Calculated properties

Within PET-OMat-S (machine-learned potential), SrHfSb2Te2 in P4mm is found to have a C44 of 18.43 GPa, a VRH Poisson's ratio of 0.289, a longitudinal wave velocity of the polycrystalline aggregate of 3.206 km s⁻¹, a v_t (polycrystal) of 1.746 km s⁻¹ and an elastic Debye temperature θ_D of 188.6 K.
Within MACE-MPA-0 (machine-learned potential), Sr2HfNbO6 in P4/mmm is found to have a C44 of 63.42 GPa.
Within PET-OMat-S (machine-learned potential), TeMoO6 in P4/mmm is found to have a C44 of 90.10 GPa, a VRH Poisson's ratio of 0.202, a longitudinal wave velocity of the polycrystalline aggregate of 8.625 km s⁻¹, a v_t (polycrystal) of 5.269 km s⁻¹ and an elastic Debye temperature θ_D of 721.0 K.
Within PET-OMat-S (machine-learned potential), In3GaAl2Sb6 in P3m1 is found to have a C44 of 18.78 GPa, a VRH Poisson's ratio of 0.281, a Vickers hardness (empirical model) of 3.201 GPa, a longitudinal wave velocity of the polycrystalline aggregate of 3.740 km s⁻¹, a v_t (polycrystal) of 2.062 km s⁻¹ and an elastic Debye temperature θ_D of 212.7 K.
Ge2Si9C in P3m1 was studied in PET-MAD-S 1.6 (machine-learned potential), where its C44 equals 50.01 GPa.
Mg2Zn3O5 in R3m was studied in SevenNet-l3i5 (machine-learned potential), where its C44 equals 35.89 GPa, its VRH Poisson's ratio equals 0.349, its longitudinal wave velocity of the polycrystalline aggregate equals 6.443 km s⁻¹, its v_t (polycrystal) equals 3.099 km s⁻¹ and its elastic Debye temperature θ_D equals 448.8 K.
GaBAs2 in P-4m2 (using the AlBAs2 cell parameters) was studied in PET-OMAD-S (machine-learned potential), where its C44 equals 66.17 GPa, its VRH Poisson's ratio equals 0.238, its longitudinal wave velocity of the polycrystalline aggregate equals 5.493 km s⁻¹, its v_t (polycrystal) equals 3.222 km s⁻¹ and its elastic Debye temperature θ_D equals 405.5 K.
Within PET-OMat-S (machine-learned potential), Ag2PdSn in P3m1 is found to have a C44 of 19.48 GPa, a VRH Poisson's ratio of 0.412, a longitudinal wave velocity of the polycrystalline aggregate of 3.182 km s⁻¹, a v_t (polycrystal) of 1.230 km s⁻¹ and an elastic Debye temperature θ_D of 155.1 K.
Within PET-OMat-S (machine-learned potential), Ga2AlP3 in P3m1 is found to have a C44 of 43.50 GPa.
AlTaW2Mo4 in R-3m was studied in PET-OMat-S (machine-learned potential), where its C44 equals 75.41 GPa.
ordered Ge0.2Si0.8C in P3m1 was studied in PET-MAD-S 1.6 (machine-learned potential), where its C44 equals 146.8 GPa.
Within SevenNet-0 (machine-learned potential), LaNdFeO4 in I4mm is found to have a C44 of 32.86 GPa, a VRH Poisson's ratio of 0.332, a longitudinal wave velocity of the polycrystalline aggregate of 5.573 km s⁻¹, a v_t (polycrystal) of 2.798 km s⁻¹ and an elastic Debye temperature θ_D of 381.4 K.
Within PET-OMat-S (machine-learned potential), Pd6Ge2Si in P-6 is found to have a C44 of 72.02 GPa.
Within PET-OMAD-S (machine-learned potential), ZrSiC2 in P6_3mc is found to have a C44 of 30.25 GPa, a VRH Poisson's ratio of 0.343, a longitudinal wave velocity of the polycrystalline aggregate of 7.231 km s⁻¹, a v_t (polycrystal) of 3.536 km s⁻¹ and an elastic Debye temperature θ_D of 499.9 K.
MoFeCo2P2 in P-62m was studied in SevenNet-0 (machine-learned potential), where its C44 equals 59.71 GPa, its VRH Poisson's ratio equals 0.386, its longitudinal wave velocity of the polycrystalline aggregate equals 5.514 km s⁻¹, its v_t (polycrystal) equals 2.377 km s⁻¹ and its elastic Debye temperature θ_D equals 352.9 K.
Within MACE-MPA-0 (machine-learned potential), RbBiRu2O6 in P4/mmm is found to have a C44 of 59.51 GPa, a VRH Poisson's ratio of 0.338, a longitudinal wave velocity of the polycrystalline aggregate of 5.571 km s⁻¹, a v_t (polycrystal) of 2.758 km s⁻¹ and an elastic Debye temperature θ_D of 394.1 K.
LiTiCo6C2 in P4/mmm was studied in MACE-MPA-0 (machine-learned potential), where its C44 equals 49.18 GPa.
Pt3Ag2Cu7 in P-4m2 was studied in PET-OMat-S (machine-learned potential), where its C44 equals 67.92 GPa.
Within rev-vdW-DF2, platinum is found to have a C44 of 81.64 GPa. When it is measured, the C44 is 76 GPa (fcc).
Hg2AsI in R3m was studied in SevenNet-0 (machine-learned potential), where its C44 equals 1.47 GPa.
Within SevenNet-l3i5 (machine-learned potential), TlIn2P3 in P3m1 is found to have a C44 of 28.52 GPa, a VRH Poisson's ratio of 0.241, a longitudinal wave velocity of the polycrystalline aggregate of 4.135 km s⁻¹, a v_t (polycrystal) of 2.417 km s⁻¹ and an elastic Debye temperature θ_D of 266.3 K.
Within PET-OMat-S (machine-learned potential), Ga7P2As5 in R3m is found to have a C44 of 35.48 GPa, a VRH Poisson's ratio of 0.237, a Vickers hardness (empirical model) of 6.106 GPa, a longitudinal wave velocity of the polycrystalline aggregate of 4.957 km s⁻¹, a v_t (polycrystal) of 2.909 km s⁻¹ and an elastic Debye temperature θ_D of 337.8 K.
iridium was studied in DFT (PBE), where its C44 equals 259.6 GPa, its Drude ħω_p (rms average over x, y and z) equals 10.42 eV, its directionally averaged resistivity–mean free path product equals 3.739 10⁻¹⁶ Ω m², its v_t (polycrystal) equals 3.192 km s⁻¹ and its elastic Debye temperature θ_D equals 432.1 K. In the lab, it shows a C44 of 270 GPa (0 K), a transverse speed of sound of 3050 m/s (fcc) and a Debye temperature of 420 K (calorimetric, limit T to 0 K). In the lab, Ir (Fm-3m) shows a product of resistivity and mean free path of 3.8 10⁻¹⁶ Ω m² (film, 295 K, by Fuchs' model, Fuchs-Sondheimer fit of resistivity against thickness).
B2 ScCd was studied in DFT (LDA), where its C44 equals 67.23 GPa, its VRH Poisson's ratio equals 0.312, its longitudinal wave velocity of the polycrystalline aggregate equals 4.586 km s⁻¹, its v_t (polycrystal) equals 2.399 km s⁻¹ and its elastic Debye temperature θ_D equals 293.1 K.